Calculated properties

Compound  Symmetry  System  measured  Functional  Remark  Result
Zn3S2Te  P3m1  -  -  DFT (r2SCAN)  -  average electron effective mass 0.17 mₑ
Ge3Si2C  Imm2  -  -  MACE-MPA-0 (machine-learned potential)  doubtful: it relaxed to a cell whose proportions differ from the given one's by over 8%  mean atomic volume 17.8 A^3/atom
tin germanide (Sn5Ge)  No. 22  -3% isotropic strain within the (001) plane  -  DFT-PBE  -  N(E) within ~0.2 eV of EF 0.438 states/eV per atom
PtNi3Ge2Si2  No. 6  -  -  AM05  -  ΔEf -0.47 eV atom⁻¹
CuSe2  Pnnm  +1.6% biaxial strain in the (001) plane  CuSe2 (Pnnm): a = 5.103, b = 6.292, c = 3.812 Å (diffraction, on the paper's own axes)  DFT-PBEsol  -  unit-cell edge length a 5.054 Å; lattice constant b 6.210 Å; cell parameter along the c axis 3.660 Å; D_calc 6.404 g/cm^3; mean nearest-neighbour distance 2.421 Å; minimum first-shell distance around Se 2.370 Å
lanthanum yttrium aluminum oxide (LaYAl2O6)  No. 44  -  -  GW (G0W0 from PBE)  -  calculated E_gap 6.07 eV
VMo2S3Se3  No. 156  -  -  DFT (LDA)  -  net magnetization 0.03 μ_B/atom
manganese iron mercury germanide (Mn2Fe4HgGe)  No. 166  -  -  SevenNet-l3i5 (machine-learned potential)  not the ground state; doubtful: it relaxed to a cell whose proportions differ from the given one's by over 8%  K0 160 GPa
Pb2SSe  No. 123  at p = 4 GPa  -  SevenNet-0 (machine-learned potential)  -  mean atomic volume 26.6 A^3/atom
Ni3Cu3Sn2 intermetallic  No. 6  uniaxial [001] strain of -2%  -  MACE-MPA-0 (machine-learned potential)  -  strain energy Es 2.469 meV per atom; uniaxial stress σ (positive in tension) -3.082 GPa
magnesium zinc oxide (MgZnO2)  No. 115  shear strain of +1.5% between the [100] and [001] directions  MgZnO2 (alloy, P63mc): band gap = 4.5 eV (film)  GW (G0W0 from PBE)  -  calculated Eg (direct) 3.579 eV
Be2PI  No. 156  -  -  DFT (LDA)  -  elastic modulus C13 7.15 GPa; elastic modulus C33 60.98 GPa; elastic modulus C44 10.86 GPa; Poisson's ratio from the Hill-averaged bulk and shear moduli 0.259
K2NaScF6  P4/mmm  -  -  DFT-PBE  -  unit-cell edge length a 6.132 Å; cell parameter along the c axis 4.280 Å; D_calc 2.684 g/cm^3; mean nearest-neighbour distance 2.248 Å; minimum first-shell distance around Sc 1.991 Å; maximum first-shell bond length around scandium 2.140 Å
hafnium platinum sulfide (HfPtS4)  No. 10  -  -  HSEsol  -  calculated Eg (direct) 1.814 eV
CaZnCl4  -  sheet, on the lattice of CaCdCl4  -  HSE06@PBE  -  electron affinity χ 3.66 eV
CdHgSTe  No. 156  +1% isotropic strain within the (0001) plane  -  PW91  -  calculated E_gap 0.00 eV